Computed values

MS2 predicts that IrPtNiAl3 in P4mm (remark: doubtful: the average over energy may be far from the value at the Fermi level itself, and can even change the other way) has a density of states within about 0.2 eV of the Fermi level of 0.311 states/eV per atom. DFT-PBE predicts that SrGa2In2 in Imm2, no. 44 (-1.6% biaxial strain in the (010) plane) has a density of states within about 0.2 eV of the Fermi level of 0.315 states/eV per atom, an energy relative to the unstrained cell of 2.918 meV/atom and a mean in-plane stress, positive in tension of -1.131 GPa. DFT (r2SCAN) predicts that Ni2Ge in P63/mmc (+2% biaxial strain in the (0001) plane, other dimensions held) has a density of states within about 0.2 eV of the Fermi level of 0.629 states/eV per atom. DFT-PBE predicts that Pt2Ru3 in I4/mmm, no. 139 (on the lattice of Pt2Ni3) has a density of states within about 0.2 eV of the Fermi level of 1.042 states/eV per atom. DFT-PBEsol gives Ga2NAs in R3m, no. 160 a density of states within about 0.2 eV of the Fermi level of 0.140 states/eV per atom. r2SCAN+D3(BJ) predicts that TeSe3 in P4/mmm, no. 123 (+0.8% uniaxial strain along [001]) has a density of states within about 0.2 eV of the Fermi level of 0.496 states/eV per atom, a mean Fermi velocity of 12.67 10⁵ m/s and a uniaxial stress, positive in tension of 0.689 GPa. MS2 predicts that anti-CdI2-type ditantalum carbide has a density of states within about 0.2 eV of the Fermi level of 0.227 states/eV per atom. WC+SOC gives rock-salt chromium(III) nitride (remark: not the ground state) a density of states within about 0.2 eV of the Fermi level of 1.233 states/eV per atom, a mean Fermi velocity of 2.169 10⁵ m/s and a largest spin moment on one atom of 2.187 μB. Measurements on it find an ordered moment of 2.4 μB (for Cr, in the orthorhombic phase below the Néel point, by neutron diffraction). DFT-PBEsol predicts that La2CrVO6 in R-3 (remark: not the ground state) has a density of states within about 0.2 eV of the Fermi level of 0.622 states/eV per atom, a spin polarisation near the Fermi level of 98.34 % and a largest spin moment on one atom of 2.301 μB. DFT-PBE gives ZrTeS5 in Amm2, no. 38 a density of states within about 0.2 eV of the Fermi level of 0.449 states/eV per atom. DFT (LDA) predicts that W6RhPt in P4/mmm, no. 123 has a density of states within about 0.2 eV of the Fermi level of 0.893 states/eV per atom. DFT-PBE gives titanium monoboride in Pnma, no. 62 (+2.25% shear strain between [100] and [001]) a density of states within about 0.2 eV of the Fermi level of 0.511 states/eV per atom, an energy relative to the unstrained cell of 3.031 meV/atom and a shear stress of 4.038 GPa. DFT-PBE predicts that Pt3Ni3Al2 in Pmmm, no. 47 (+1.6% biaxial strain in the (001) plane) has a density of states within about 0.2 eV of the Fermi level of 0.749 states/eV per atom, a spin polarisation near the Fermi level of -37.43 %, a largest spin moment on one atom of 0.415 μB, an energy relative to the unstrained cell of 4.573 meV/atom and a mean in-plane stress, positive in tension of 3.500 GPa. AM05 gives SrCaRu2O6 in Amm2, no. 38 (+0.8% uniaxial strain along [001]) a density of states within about 0.2 eV of the Fermi level of 0.685 states/eV per atom. DFT-PBEsol gives tetrataenite (FeNi) a density of states within about 0.2 eV of the Fermi level of 0.621 states/eV per atom, a mean Fermi velocity of 4.495 10⁵ m/s, a spin polarisation near the Fermi level of -34.94 %, a largest spin moment on one atom of 2.562 μB and an energy relative to the CsCl type structure of -161.5 meV/atom. Measurements on Fe0.5Ni0.5 (alloy, Fm-3m) find an ordered moment of 2.54 μB (single crystal, for Fe, 300 K, disordered, neutron scattering). rSCAN predicts that CdSnSe2 in P4/nmm has a density of states within about 0.2 eV of the Fermi level of 0.228 states/eV per atom.